First-principles data

With r2SCAN meta-GGA, we obtain for cubic Sr₃LaCd₄ [Im-3m] a volume of 32 Å³/atom.
With r2SCAN+U, we obtain for monoclinic NiTaO₄ [P2/c] a largest atomic moment of 1.07 μB, a magnetisation of 0.19 T and a lead of parallel spins over the best other order of 2 meV per magnetic atom.
With r2SCAN meta-GGA, we obtain for hexagonal YbGa₂ [P6₃/mmc] a computed band gap of 0.0 eV.
Calculations on ZrVW [P-4m2] with GGA-PBE yield a net moment of 0.0 μB/atom.
With r2SCAN meta-GGA, we obtain for orthorhombic CaCO₂(BF₄)F [C222₁] a density of 2.05 g/cm³ and a cohesive energy of 5.45 eV/atom.
With GGA-PBE, we obtain for mattagamite (cobalt ditelluride) a volume of 22 Å³/atom. As measured, it has a volume of 21.60 Å³/atom (diffraction).
Calculations on tetragonal CuGaBr₄ [P-42c] with HSE06 hybrid DFT yield a computed least direct gap of 3.11 eV.
Calculations on Ti2TcAl [P4/mmm] with r2SCAN meta-GGA yield a density of 5.94 g/cm³, an energy above competing phases of -27 meV/atom, a cohesive energy of 5.38 eV/atom and a states at Fermi level of 0.35 per eV per atom.
Calculations on hexagonal BiF₃ (bismuth trifluoride) [P6₃/mmc] with r2SCAN meta-GGA yield a net moment of 0.0 μB/atom.
Calculations on hexagonal Cs₄Sr(O₂)₃ [P-6m2] with r2SCAN meta-GGA yield an energy of formation of -1.1 eV/atom.
Calculations on monoclinic MnO(OH)₂ (manganese(IV) oxyhydroxide) [Cm] with r2SCAN+rVV10 yield a largest atomic moment of 2.39 μB, a magnetisation of 0.00 T and a lead of parallel spins over the best other order of -9 meV per magnetic atom.
Calculations on hexagonal Laves phase LuOs₂ (no spin) with r2SCAN meta-GGA yield a shear modulus of 56 GPa and a Young's modulus of 157 GPa.
With r2SCAN meta-GGA, we obtain for monoclinic Cs₃Sc₂Sb₃ [C2/m] an energy of formation of -0.8 eV/atom.
Calculations on CrVO4-type indium phosphate with GGA-PBE yield a bulk modulus of 88 GPa. Experimentally, it has a bulk modulus of 97 GPa (powder, synchrotron XRD in a diamond anvil cell).
Calculations on hexagonal SmZnSi [P6₃/mmc] with r2SCAN meta-GGA yield an energy of formation of -0.7 eV/atom.
Calculations on hexagonal KNbO₂ [P6₃/mmc] with GGA-PBE yield a density of 5.27 g/cm³, an energy above competing phases of 62 meV/atom and a cohesive energy of 5.60 eV/atom.
Calculations on orthorhombic FeAsO₄ (ferric arsenate) [Pmn2₁] with r2SCAN+U yield an energy of formation of -1.5 eV/atom. Experiment gives FeAsO4 (P21/c) a formation enthalpy of -899 kJ/mol, or -1.553 eV/atom (298.15 K, calorimetry).
With r2SCAN meta-GGA, we obtain for CsFeO3 [Pbcm] (remark: the magnetic order is undecided) a net moment of 0.0 μB/atom.
Calculations on CaSnSiO5 [P-1] with r2SCAN meta-GGA yield a net moment of 0.0 μB/atom.
With r2SCAN+rVV10, we obtain for cubic Rb₂CuSbCl₆ [Fm-3m] a computed band gap of 0.8 eV.
With r2SCAN meta-GGA, we obtain for monoclinic Be₂B₂O₅ [C2/c] a bulk modulus of 73 GPa.
Calculations on monoclinic SrFe₂O₄ [Cm] with r2SCAN meta-GGA yield a density of 4.34 g/cm³, an energy above competing phases of -8 meV/atom and a cohesive energy of 5.36 eV/atom.
With r2SCAN meta-GGA, we obtain for tetragonal Li₂CuRe₃O₁₂ [I422] a volume of 35 Å³/atom.
Calculations on LiSrBi [P-62m] with HSE06 hybrid DFT yield an energy of formation of -0.9 eV/atom.
With GGA-PBEsol, we obtain for monoclinic Sr₂Cu(PO₄)₂ [C2/m] a width W of the frontier d bands of 0.65 eV, a strongest hopping in the frontier d bands of 0.137 eV and a spread of the frontier d orbitals' levels of 0.00 eV.
Calculations on trigonal Nb₃TeI₄Cl₃ [P3m1] with HSE06 hybrid DFT yield a computed least direct gap of 1.57 eV.
With HSE06 hybrid DFT, we obtain for triclinic KGe₃AsS₅ [P1] a computed band gap of 2.3 eV.
With r2SCAN meta-GGA, we obtain for rhombohedral Li₃SbO₃ [R-3] a volume of 13 Å³/atom.
Calculations on orthorhombic LiCr₁₅O₁₆ [Pmmm] (transition: Curie) with r2SCAN+U fit to orders yield a Curie-Weiss temperature by the fit to orders of -923 K and a magnon bandwidth by the fit to orders of 150 meV.
With r2SCAN meta-GGA, we obtain for tetragonal SrNi₂Ge₂ [I4/mmm] a density of 6.52 g/cm³, an energy above competing phases of -22 meV/atom, a cohesive energy of 4.29 eV/atom and a states at Fermi level of 0.59 per eV per atom.
Calculations on MnSiF6 [Pnn2] with r2SCAN+U (remark: the magnetic order is undecided) yield a largest atomic moment of 4.25 μB, a magnetisation of 0.60 T and a lead of parallel spins over the best other order of 0.0 meV per magnetic atom.
Calculations on InF3 [R-3c] with r2SCAN+U+rVV10 yield a net moment of 0.0 μB/atom.